rhombohedral ScInSb2S6 (space group R3m), +3% (0001) biaxial strain, out-of-plane dimension fixed | r²SCAN+rVV10 | strain energy E_s 17.81 meV per atom | ⟨σ_∥⟩ (tension positive) 3.868 GPa
FeCo2Ga (space group Fm-3m), +0.8% biaxial strain in the (001) plane | HSE03 | calculated bandgap energy 0.00 eV; vs expt.: unstrained FeCo2Ga (Fm-3m): band gap = 0 eV (metallic, no gap)
Al6P2As3Sb (space group P-4m2) | AK13 | mean high-frequency relative permittivity 7.368 | directionally averaged long-wavelength refractive index 2.714
cubic CuIn4 (space group Pm-3m) | DFT (PBEsol) (remark: without LO-TO splitting) | maximum zone-center phonon frequency (no LO-TO splitting) 249 cm⁻¹
tetragonal InGa2Sb3 (space group I-4m2) | hybrid DFT (HSE06) | electron band mass 0.02 m_e
tetragonal LaBiO4 (space group I4_1/a) | DFT (PBEsol) (remark: doubtful: two programs disagree under PBEsol) | low-frequency dielectric constant 67.5
hexagonal TaGe2 (space group P6_222) | DFT-LDA | volume 15.7 Å^3/atom; vs expt.: volume = 15.79 Å³/atom (diffraction)
tetragonal Mn4C5 (space group I4/m) | hybrid DFT (HSE06) (remark: without LO-TO splitting) | maximum zone-center phonon frequency (no LO-TO splitting) 602 cm⁻¹
monoclinic La2Al2SeS3 (space group Pm) | mBJ (remark: doubtful) | directional harmonic mean hole mass ⟨1/m_h*⟩⁻¹ 1.064 m_e
cubic Mn2CoGa (space group F-43m) | PBEsol+SOC | D(E) averaged from about 0.2 eV below to about 0.2 eV above E_F 1.174 states/eV per atom | maximum site-projected spin moment 3.124 μ_B | maximum magnitude of the site-projected orbital moment 0.060 μ_B
rhombohedral Mo (space group R-3m) | DFT (PBEsol) | in-plane ρ_0 × λ (⊥ c) 4.529 10⁻¹⁶ Ω m² | ρ_0λ along c 6.623 10⁻¹⁶ Ω m²
FeCo3Mn4 (space group Im-3m) | PET-OMat-S (machine-learned potential) | arithmetic mean of the Voigt and Reuss shear moduli 93.75 GPa | Young's modulus (Voigt–Reuss–Hill average) 233.6 GPa | c11 240.9 GPa | c12 109.2 GPa | c44 118.8 GPa | ν_H 0.246
hexagonal BaNiS3 (space group P6_3/mmc) | PET-OMAD-S (machine-learned potential) (remark: without LO-TO splitting) | maximum zone-center phonon frequency (no LO-TO splitting) 339 cm⁻¹
monoclinic Hf2TiS5Se (space group Cm), +4.5% uniaxial deformation along [100] | PET-OMAD-S+D3(BJ) (machine-learned potential) | strain energy E_s 5.531 meV per atom | longitudinal stress in uniaxial tension (+) or compression (−) 1.799 GPa
InGa5Sb6 (space group P31m) | SCAN+rVV10 | volume 29.4 Å^3/atom
rhombohedral In3Ga2As2Bi3 (space group R3m) | DFT (PBEsol) (remark: doubtful: the k-mesh, or the interpolation on it, may be too coarse; metallic, and in good metals electrons carry most of the heat; the lattice part leaves out scattering by electrons, so may be too high) | direction-averaged lattice contribution to the thermal conductivity at 300 K 2.281 W/(m·K) | in-plane (⊥ c) lattice thermal conductivity at 300 K 2.801 W/(m·K) | c-axis lattice thermal conductivity at 300 K 1.241 W/(m·K) | average lattice thermal conductivity of the isotopically pure crystal at 300 K 2.285 W/(m·K)
tetragonal ScAlN2 (space group I4_1/amd), -4.5% (110) biaxial strain, out-of-plane dimension fixed | hybrid DFT (HSE06) | calculated E_g^dir 1.741 eV | strain energy E_s 89.44 meV per atom | ⟨σ_∥⟩ (tension positive) -35.17 GPa
trigonal Mn2FeHf3Sb6 (space group P-31m) | hybrid DFT (HSE06) | calculated bandgap energy 0.00 eV
orthorhombic Ca4TeSeF4 (space group Cmmm) | DFT-LDA | calculated E_g^dir 2.348 eV
hexagonal LaIrP (space group P6_3/mmc) | SCAN | volume 20.5 Å^3/atom
LuInSe2 (space group R-3m) | PET-OMat-S (machine-learned potential) | volume 27.9 Å^3/atom
MgHg2S3 (space group Cm) | WC | calculated bandgap energy 0.71 eV
zircon-type HfSiO4, pressure: 15 GPa | DFT (r2SCAN) | wavenumber of the lowest-lying optical phonon at the Brillouin zone centre (negative if imaginary) 84.88 cm⁻¹ | direction-averaged lattice contribution to the thermal conductivity at 300 K 25.84 W/(m·K) | in-plane (⊥ c) lattice thermal conductivity at 300 K 26.17 W/(m·K) | c-axis lattice thermal conductivity at 300 K 25.20 W/(m·K) | average lattice thermal conductivity of the isotopically pure crystal at 300 K 26.03 W/(m·K); vs expt.: HfSiO4 (I41/amd) at ambient pressure: thermal conductivity = 13.3 W/(m K) (polycrystal, 97.6% dense, 303 K, laser flash and hot disk)
monoclinic Al4N2PAs (space group Cm) | PET-OMat-S (machine-learned potential) | frequency of the highest optical mode at Γ in the computed cell 636.9 cm⁻¹